BeCd3Te4 in I-42m by DFT-PBEsol -> V/N 30.6 Å^3/atom
LaLuNiCu in Amm2, orthorhombic by DFT-PBEsol -> Poisson's ratio νH in the Hill approximation 0.350, polycrystalline longitudinal elastic wave velocity vl 3.364 km/s, polycrystalline transverse sound velocity 1.616 km/s, θD from the mean sound velocity 197.2 K
RbClF in I4/mmm by DFT-HSE06 -> lowest q = 0 optical phonon frequency ν_opt (minus sign if imaginary) 46.97 cm^-1
Na2LaTlI6 in R3, rhombohedral by vdW-DF -> V/N 46.5 Å^3/atom
SnSSe in I212121, orthorhombic by DFT-HSE06 -> ΔHf -0.37 eV atom⁻¹
BeZn3S4 in P-4m2, tetragonal by GW (G0W0@r²SCAN) -> theoretical energy band gap 4.17 eV
Hf4AlPC2 in P-6m2, hexagonal by DFT-PBEsol -> bulk modulus B0 160 GPa
Ga2Al4PNAs4 in Cm, monoclinic, strained +1.5% in shear between [001] and [010] by MGGAC -> theoretical energy band gap 1.31 eV
PdPbF6 in R-3, rhombohedral by DFT-r2SCAN -> c 15.17 Å, mass density 5.751 g/cm³, ⟨dNN⟩ 1.986 Å, shortest Pb–X distance (X in the first shell) 2.461 Å, longest Pb bond length in the first coordination shell 2.461 Å
NaIn3P2Te2 in P-4m2, tetragonal, cell parameters taken from AgIn3P2Te2 by DFT-r2SCAN -> theoretical lowest direct bandgap 1.139 eV
TiVNb6 in P4/mmm by PET-MAD-S 1.6 (machine-learned potential) -> V/N 17.5 Å^3/atom
Mo4S5Se3 in Pm, monoclinic by rVV10 (remark: without LO-TO splitting) -> ω_max(Γ) 432 cm^-1
HfSnPtSe6 in P312, trigonal by rVV10 -> maximum zone-centre phonon frequency ω_max of the modelled cell 208.0 cm^-1
TiSn in Pnma, orthorhombic by DFT-r2SCAN -> mass density 6.852 g/cm³, ⟨dNN⟩ 2.758 Å, length of lattice vector a 7.086 Å, b 4.180 Å, c 5.452 Å, mean bond length between the Sn site and its 9 nearest neighbours 2.899 Å
RuIr3 in Pmmm, orthorhombic by DFT-PBEsol -> V/N 13.9 Å^3/atom
YScGe in P4/nmm by DFT-PBEsol -> bulk modulus B0 78 GPa
AuCu2PSe4 in I-42m, tetragonal by DFT-HSE06 -> theoretical lowest direct bandgap 0.892 eV, mh* (harmonic average over directions) 0.253 m0
Ag2Sc2S3Se in C2, monoclinic, under biaxial strain of -1% in the (001) plane by DFT-r2SCAN -> longest Se bond length in the first coordination shell 2.686 Å, strain perpendicular to the (001) plane 1.567 %
NbW2Pt3 in P4/mmm, tetragonal by DFT-HSE06 -> density of states N(E) averaged over approximately EF ± 0.2 eV 0.637 states/eV per atom
CdV4GaC2 in P-6m2, hexagonal by N12 -> V/N 12.2 Å^3/atom
Sr8Co3Ru in Pm-3m, cubic, cell parameters taken from Sr8RuIr3 by MACE-MPA-0 (machine-learned potential) (remark: without LO-TO splitting) -> ω_max(Γ) 117 cm^-1
C-type Lu2Si2O7 by PBE0-1/3 -> theoretical energy band gap 8.11 eV; vs observed: optical gap 7.15 eV (10 K, exciton peak in synchrotron VUV luminescence excitation)
BiTiO3 in R-3c, rhombohedral by SCAN+rVV10 -> ΔHf -2.24 eV atom⁻¹
AuBe5-type ZrNi5 in F-43m by DFT-PBEsol -> lowest q = 0 optical phonon frequency ν_opt (minus sign if imaginary) 114.0 cm^-1